crystal & space group & system & theory & remark & result & experimental value \\
\hline
graphane (CH) & P-3m1 & - & r2SCAN+rVV10 & - & bulk elastic modulus 82 GPa & - \\
Ca6Mn5TiO18 & P2_1/c & - & r2SCAN+U & the magnetic order is undecided & maximum local moment m_max 2.55 Bohr magnetons; magnetization 0.00 T; ferromagnetic stabilization energy relative to the lowest competing magnetic order -16 meV per magnetic atom & - \\
Cu2NiSi(102) & P4/nmm & spin-paired calculation & r²SCAN & - & workfunction 4.5 eV & - \\
K3HI2 & Pnma & - & derived from HSE06, and from the study of self-trapping (r2SCAN+rVV10, with the carrier's self-interaction removed), with any spin-orbit correction & - & calculated bandgap with any SOC correction, minus the depth of the hole polaron level 2.70 eV & - \\
CeY5TaN8 & Immm & - & r²SCAN & - & magnetic moment 0.0 μB/atom & - \\
RbZnGaSb2O8 & P4_2/m & face: (1 2 2) & r²SCAN & - & proportion of the equilibrium crystal habit covered by {122} faces 14 % & - \\
orthorhombic CdTiO3 & Pnma & - & r2SCAN+U & - & average volume per atom 11 Å3/atom & CdTiO3 (Pna21): volume 11.03 Å³/atom (diffraction) \\
RbKAgSeCl & P6_3mc & - & r2SCAN+rVV10 & - & volumetric mass density 3.88 g/cm³; energy above the convex hull of competing phases 5 meV atom⁻¹; cohesive energy per atom 3.17 eV/atom & - \\
VNi12CuZn2(101) & P4/mmm & - & r²SCAN & on the VNi6Cu side of (101), next to Ni and V & activation barrier E_a for N2(ads) dissociation calculated with the r2SCAN functional 0.78 eV; r2SCAN N2(g) dissociative chemisorption barrier 0.14 eV; final-state energy for N2 dissociation onto adjacent sites (r2SCAN) -0.74 eV; TS energy for N2 bond scission calculated with the r2SCAN meta-GGA 0.14 eV & - \\
Th10Pt8Sn5 & P4/mbm & - & r²SCAN & - & bulk elastic modulus 95 GPa & - \\
K4PtIn2 & P-3m1 & - & r2SCAN+rVV10 & - & formation energy -0.2 eV/atom & - \\
Cu2CdGeTe2Se2 & C2 & - & r2SCAN+rVV10 & - & average volume per atom 25 Å3/atom & - \\
D022 TaAl3 & I4/mmm & - & r2SCAN, from the Fermi surface & - & direction-averaged plasma frequency 1.90 eV & - \\
LaAgSb2(101) & P4/nmm & - & r2SCAN+rVV10 & - & γ_surf 1.0 J m-2 & - \\
NaMg2GaTe4 & Pmn2_1 & - & derived from HSE06, and from the study of doping limits (r2SCAN+rVV10, against HSE06's band edges) & - & width of the Fermi-level window between the doping limits 0.84 eV & - \\
AgNpO4 & P2_1/c & - & r²SCAN & - & average volume per atom 14 Å3/atom & - \\
Zn5Ga3Al2As5S5 & Pmm2 & - & r²SCAN & - & r2SCAN high-frequency relative permittivity 7.50 & - \\
CoGa2 & P4/mmm & - & r2SCAN+rVV10 & - & average volume per atom 14 Å3/atom & - \\
Zr6Pd2Au & I4/mmm & - & r²SCAN & - & formation energy -0.5 eV/atom & - \\
Be2GeSiN4 & Pc & B_Si defect & the study of a defect (r2SCAN, against HSE06's band edges) & - & defect formation energy at mid-gap under the most favorable growth conditions 0.72 eV & - \\
Be3PON3 & Cmc21 & - & r2SCAN+rVV10 & - & self-trapping energy E_ST of a hole 0.43 eV; energy of the self-trapped hole level above the valence band maximum 1.60 eV & - \\
NiV2O6 & C2/c & - & r2SCAN+U & - & volumetric mass density 3.61 g/cm³; energy above the convex hull of competing phases 1 meV atom⁻¹ & - \\
InSi18As6 & P-31m & - & r²SCAN & - & α_V/3 at 300 K (r2SCAN, full QHA) 13.8 10⁻⁶/K; r²SCAN fraction of the positive part of CTE(300 K) compensated by modes with γ_i < 0 5 %; minimum eigenvalue of the thermal expansion tensor at T = 300 K calculated with r2SCAN 3.3 10⁻⁶/K; maximum coefficient of linear thermal expansion in any direction at 300 K (r2SCAN) 27.7 10⁻⁶/K & - \\
Ca5LaCoGe5 & P2_1/m & - & r²SCAN & - & formation energy -0.6 eV/atom & - \\